First-principles data

| compound | space group | case | expt. | functional | mean atomic volume [Å³/atom] |
|---|---|---|---|---|---|
| ordered W₀.₂₅Mo₀.₇₅ | R3̄m | - | - | r²SCAN | 16 |
| L10 FeNi | - | -2.4% biaxial strain in the (001) plane | unstrained FeNi (P4/mmm): volume 11.49 Å³/atom (diffraction) | PBEsol | 11 |
| WCaBa₂O₆ | I4/m | - | volume 14.81 Å³/atom (diffraction) | vdW-DF | 16 |
| CuPt | P4/mmm | - | - | PBE | 14 |
| MoW₂N₃ | Imm2 | Imm2 order with 50% unlike pairs | - | PBEsol | 10 |
| Pt3IrSi4 | Pm | - | - | PBE | 15 |
| NbZrSr₂O₆ | P4/mmm | at 3 GPa | - | PBEsol | 13 |
| SrPbTi2O6 | P4/mmm | - | - | PBE | 12 |
| YTiO₃ | P3m1 | - | YTiO3 (Pnma): volume 11.55 Å³/atom (293 K, diffraction) | PBE | 12 |
| ZrAl₂MgO₆ | R32 | at 6 GPa | - | rigid-ion Morse (force field) | 9 |
| Ga₂Ca₅As₆ | Pbam | +1.2% biaxial strain in the (100) plane | unstrained Ga2Ca5As6 (Pbam): volume 23.90 Å³/atom (diffraction) | PBEsol | 24 |
| MoTiN | C2 | - | - | PBEsol | 12 |